DFT results

Calculations on Mo₄CP₃ [P6₃/mmc] with r²SCAN yield a bulk modulus of 237 GPa.

Calculations on W₄CuLiO₁₂ [Immm] with r²SCAN yield a formation energy of -2.15 eV per atom.

With HSE06, we obtain for SnO·2H₂O [Cmc2₁] a calculated least direct gap of 3.62 eV.

In experiments on Ga1.5Fe0.5O3 (alloy, C2/m), the smallest direct gap is 3.68 eV (film, doped, optical transmission). Calculations on FeGa3O6 [Cm] with r2SCAN+U yield a calculated least direct gap of 2.91 eV.

With r²SCAN, we obtain for InRhO4H2 [R-3m] a volume of 9.9 Å³ per atom.

Calculations on KCoP [P4/nmm] with r²SCAN yield a volume of 24.6 Å³ per atom.

With r2SCAN+rVV10, we obtain for Ta₂ScMgN₅ [Cm] a calculated band gap of 1.15 eV.

With r2SCAN+rVV10, we obtain for Au₂BaO₂ [I4₁/amd] a net magnetic moment of 0.00 μB per atom.

Calculations on Co₅EuP₃ [Cmcm] with PBE yield a formation energy of -0.74 eV per atom.

With PBE, we obtain for TaAgRb₂Se₄ [Fddd] a density of 3.37 g/cm³, an energy above competing phases of -20 meV/atom and a cohesive energy of 3.72 eV/atom.

With r2SCAN+rVV10, we obtain for KCsF₂ [Fd3̄m] a density of 3.94 g/cm³ and a cohesive energy of 3.79 eV/atom.

Calculations on Fe₂Ca₂O₅ [Pmm2] with r2SCAN+U yield a net magnetic moment of 0.00 μB per atom.

With r2SCANh, we obtain for NbFeMnO₆ [R3] a net magnetic moment of 0.22 μB per atom.

Calculations on ZrCs₂Se₃ [Cmcm] with PBE yield an energy above competing phases of -81 meV/atom.

Calculations on NbSc₂LiC₂ [P6₃/mmc] with r²SCAN yield a lowest optical vibration at Γ of 15 cm⁻¹ and a highest vibration at Γ, without the longitudinal shift of 622 cm⁻¹.

Calculations on Ba₃SbBO₃ [P6₃/mmc] with PBE yield a net magnetic moment of 0.00 μB per atom.

Calculations on Ge2VO6 [P42/mnm] with r2SCAN+U yield a calculated least direct gap of 1.80 eV.

Calculations on FeCo4Al3 [Im-3m] with PBE yield a volume of 11.6 Å³ per atom.

Calculations on Mg₃Si₂O₉H₄ [P31m] with r2SCAN+rVV10 yield a calculated least direct gap of 4.98 eV.

Calculations on Bi2Sn5Te4Se4 [P-3m1] with r2SCAN+rVV10 yield a calculated band gap of 0.12 eV.

Calculations on InLiK₂F₆ [P3̄m1] with PBE0 yield a volume of 16.1 Å³ per atom.

Experiment gives Cs2NaNpCl6 (Fm-3m) a formation enthalpy of -2217.2 kJ/mol (298.15 K). With r2SCAN+rVV10, we obtain for Cs2NaNpCl6 [Fm-3m] a formation energy of -2.40 eV per atom.

With r²SCAN, we obtain for Sn₅Cs₂Xe₃S₁₀ [P1̄] a volume of 29.2 Å³ per atom.

With r²SCAN, we obtain for VLi₃S₄ [P4̄3m] a volume of 26.1 Å³ per atom.